r²SCAN predicts that SmRh4Sn6 in I-42m, tetragonal has a crystal density of 9.04 g cm⁻³, a decomposition energy (negative if stable) of -14 meV atom⁻¹ and a DOS at the Fermi level of 0.42 per eV per atom.
HSE06 gives La3VO6 in Cmc21 (remark: the magnetic order is undecided) a net magnetization of 0.20 Bohr magnetons per atom.
r²SCAN gives euclase (BeAlSiO4(OH)) a mean atomic volume of 8.7 A^3/atom. In the lab, it shows a volume of 8.67 Å³/atom (diffraction).
r²SCAN gives a (20-21)-oriented Nb2Co3Ga surface in P6_3/mmc, hexagonal an E_surf of 2.52 J/m^2.